Calculated properties

tetragonal Mo2N
functional: r²SCAN
ΔEf: -0.32 eV per atom
measured: formation enthalpy -0.2829 eV/atom (powder, 298 K, combustion calorimetry)